Boltzmann equation in the hybrid HSE06 predicts that Gd2H4S (R-3m) has a share of the lattice thermal conductivity that is tunnelling between modes at 300 K by the Boltzmann equation in HSE06 of 0.59 % and a mean width of the phonons, as a share of their frequency, at 300 K by the Boltzmann equation in HSE06 of 1.23 %.
r²SCAN+U gives the (2-1-13) surface of Ni3SeO6 (R3) a surface energy of 1.14 J/m².
DFT (r2SCAN) gives BeCdSi2P4 (I-4) a density of 3.31 g/cm³, an energy above competing phases of 48 meV/atom and a cohesive energy of 3.79 eV/atom.
DFT (r2SCAN) gives the (100) surface of Li2Ca6Zn (Fmmm) a work function of 2.90 eV.
r²SCAN+rVV10 predicts that wurtzite-kesterite Ag2ZnSiS4(10-2) has a surface energy of 0.59 J/m².
DFT (r2SCAN) predicts that ZrTe (P-6m2) has a density of 7.46 g/cm³, an energy above competing phases of -24 meV/atom and a states at Fermi level of 0.127 per eV per atom.
DFT (r2SCAN) predicts that CaBe2Ge2-type SmNi2As2(101) (without spin polarization) has a surface energy of 1.10 J/m².
r²SCAN+D4 predicts that NbTe2 (P6_3mc) has a calculated band gap of 0.00 eV. When NbTe2 (C2/m) is measured, the band gap is 0 eV (a metal, no gap).
Boltzmann equation in PET-MAD, on a structure that the potential relaxed and DFT didn't gives ordered CuIn0.5Ga0.5S2 (I-4) (temperature: 300) a mean lattice thermal conductivity at 300 K by the Boltzmann equation in a learned potential of 5.44 W/(m K), a lattice thermal conductivity in its best direction at 300 K by the Boltzmann equation in a learned potential of 5.52 W/(m K), a lattice thermal conductivity in its worst direction at 300 K by the Boltzmann equation in a learned potential of 5.40 W/(m K), a ratio of the best direction's lattice thermal conductivity to the worst's at 300 K by the Boltzmann equation in a learned potential of 1.02, a mean lattice thermal conductivity with one isotope of each element at 300 K by the Boltzmann equation in a learned potential of 5.46 W/(m K) and a mean width of the phonons, as a share of their frequency, at 300 K by the Boltzmann equation in a learned potential of 3.12 %.
r²SCAN+rVV10 predicts that BaCuCl3 (Cmcm) has an energy of formation of -1.98 eV per atom.
DFT (PBEsol) gives Y2BiO2 (I4/mmm) (wavelength: 633, thickness: 10) a contrast of the reflectance between polarisations at 633 nm of 43 points, a mean absorption of a small sphere in water from 400 to 700 nm of 20.2 μm² per μm³, a mean absorption of a small sphere in water from 700 to 1350 nm of 7.7 μm² per μm³ and a mean ε2 of the transitions between bands from 800 to 2500 nm of 2.6.
r²SCAN, from the Fermi surface predicts that Ti4C3N (R-3m) has a mean plasma frequency of 4.48 eV.
DFT (r2SCAN) predicts that B2 FeAl (without spin polarization) has a volume of 11.5 Å³ per atom. As measured, FeAl (Pm-3m) has a volume of 12.32 Å³/atom (diffraction).
r²SCAN+U predicts that LiMnVO4 (P4_122) has a net moment of 0.00 μB per atom.
DFT (r2SCAN) predicts that Tl2MnSnSe4 (I-42m) has a shear modulus of 13 GPa and a Young's modulus of 35 GPa.
an independent-particle absorption spectrum (r²SCAN, shifted to G0W0's gap) gives CdAlSbS (Pca2_1) (gap: G0W0, wavelength: 589, thickness: 30) a calculated height of the onset of absorption above the band gap of 0.08 eV, a refractive index at 589 nm of 3.06 and a birefringence at 589 nm of 0.303.
DFT (r2SCAN) gives Bi3Se4 (R-3m) an energy of formation of -0.33 eV per atom. As measured, Bi3Se4 (R-3m) has a formation enthalpy of -204.5 kJ/mol (powder, 298 K, EMF of concentration cells).
DFT (r2SCAN) gives Ti2Si3 (Fmmm) a ratio of the second-greatest to the greatest of the three principal plasma energies of 0.85, a share of sunlight that a flat surface absorbs of 46 %, a transmittance of daylight through a film 10 nm thick of 25 %, a plasmonic quality −ε1/ε2 at 633 nm of 0.00, a reflectance at 633 nm of 51 % and a contrast of the reflectance between polarisations at 633 nm of 15 points.
DFT (r2SCAN) gives PbSb2O6-type CaSb2O6 (P-31m) a density of 5.23 g/cm³, an energy above competing phases of -79 meV/atom and a cohesive energy of 4.73 eV/atom.
DFT (r2SCAN) gives HgBeS2 (I-42d) (temperature: 300, carriers: holes, doping: 19) a polar phonon's effective energy of 24 meV and a longitudinal modulus, as AMSET was given it of 123 GPa.
hybrid DFT (HSE06) gives Ga2Si2O7 (C2/c) an energy of formation of -2.45 eV per atom.
DD-RSH-CAM gives ordered Sc0.25Al0.75N (Cm) a calculated band gap of 5.64 eV.
hybrid DFT (HSE06) predicts that PbSc2Te4 (Pnma) has a calculated least direct gap of 1.40 eV.
DFT (PBEsol) predicts that A15 Nb3Sn (Pm-3n) has a shear modulus of 36 GPa and a Young's modulus of 102 GPa. Experimentally, it has a Young's modulus of 130 GPa (A15, polycrystal, 300 K, reacted layer, about 1-2 at.% Cu, slightly Sn-poor, vibrating reed).